Simulation summary

When Ni3RhPt2 in P3m1 is calculated with r2SCAN meta-GGA, the density of states N(E) averaged over approximately EF ± 0.2 eV is 1.023 states/eV per atom, the spin polarization around the Fermi energy is -40.79 % and the largest local magnetic moment (spin contribution) is 0.942 μB.
When CsF4Rb in C2/m is calculated with PET-MAD-S 1.6 (machine-learned potential), the atomic volume is 20.5 Å3/atom.
When AgCoPt4Ru2 in P4/mmm is calculated with DFT (PBEsol), the atomic volume is 14.3 Å3/atom.
When Hg3PbSSe3 in P3m1 (biaxially strained by -4.5% in the (0001) plane) is calculated with r2SCAN meta-GGA, the strain energy is 29.30 meV/atom and the half-trace of the in-plane stress tensor (compression negative) is -3.448 GPa.
When Sb4TiZr3 in P-6m2 (P-6m2 configuration, 0% heteroatomic pairs) is calculated with DFT (PBEsol), the atomic volume is 23.3 Å3/atom.
When Cd5SSeTe3 in R3m (+4.5% biaxial strain in (0001), no Poisson relaxation) is calculated with HSE06 hybrid DFT, the theoretical E_gap is 0.98 eV.
When Co2FeNi3 in P4/mmm is calculated with WC, the density of states N(E) averaged over approximately EF ± 0.2 eV is 0.997 states/eV per atom, the spin polarization around the Fermi energy is -64.13 % and the largest local magnetic moment (spin contribution) is 2.493 μB.
We ran MACE-MPA-0 (machine-learned potential) on LaNaO6Zr2 in C2/c and found that its modulus of rigidity (Hill average) is 27.35 GPa, its VRH-averaged elastic modulus E is 71.46 GPa, its energy relative to the R3 phase is 80.13 meV/atom, its ν (Hill average) is 0.306, its isotropic aggregate VP is 4.844 km s⁻¹ and its transverse wave speed cT in a polycrystalline solid is 2.560 km s⁻¹.
We ran r2SCAN meta-GGA on MgO6V2Zr in R3 (spin-polarized, FM) and found that its largest local magnetic moment (spin contribution) is 1.869 μB.
We ran DFT (PBEsol) on Co3GaRu2 in Cmmm (in the Fe2Co3Ga lattice) and found that its theoretical E_gap is 0.00 eV.
We ran AM05 on cubic O4SnW and found that its effective mass of electrons is 4.01 m_e.
We ran r2SCAN meta-GGA on Te4Ti3 in C2/m and found that its density of states N(E) averaged over approximately EF ± 0.2 eV is 0.698 states/eV per atom.
We ran MACE-MPA-0 (machine-learned potential) on Mg2O3Zn in P-3m1 and found that its enthalpy of formation is -2.37 eV per atom.
When PZT 50/50 in P4/mmm is calculated with TM, the median ħω of optical transitions is 5.450 eV.
When Sn2LaPt in Cmcm is calculated with PET-MAD-S 1.6 (machine-learned potential), the atomic volume is 24.4 Å3/atom.
We ran SCAN on BaSrZn2Sn2 in P-3m1 (-2.4% biaxial strain in the (0001) plane) and found that its density of states N(E) averaged over approximately EF ± 0.2 eV is 0.296 states/eV per atom.
We ran DFT (PBEsol) on Fe3Pt in P2/m and found that its density of states N(E) averaged over approximately EF ± 0.2 eV is 0.777 states/eV per atom, its Fermi-surface average of vF is 3.463 10⁵ m/s, its spin polarization around the Fermi energy is -45.57 % and its largest local magnetic moment (spin contribution) is 2.696 μB. Experiment gives Fe3Pt (Pm-3m) an ordered moment of 2.7 μB (for Fe).
When AuCu3Li4 in Pmm2 is calculated with DFT (PBEsol), the atomic volume is 13.8 Å3/atom.
We ran HISS+SOC on Mo15Nb in Pm-3m and found that its theoretical E_gap is 0.00 eV.
When S2SeZn3 in P6_3mc (2 GPa) is calculated with SCAN, the theoretical minimum direct band gap is 2.263 eV.
When O6RuSrTe in P-31m is calculated with r2SCAN meta-GGA, the density ρ is 5.250 g/cc, the ⟨dNN⟩ is 2.039 angstrom, the length of lattice vector a is 5.388 angstrom and the cell length c is 10.38 angstrom.
We ran DFT (PBEsol) on manganese selenate in Cmcm (biaxially strained by -1.5% in the (001) plane) and found that its magnetization M is 0.83 μB/atom.
When Cd3MgO in Pm-3m is calculated with OFR2, the enthalpy of formation is -0.11 eV per atom.
When C3H6S in P21/c (at 1.5 GPa) is calculated with mTASK, the effective mass of electrons is 6.83 m_e.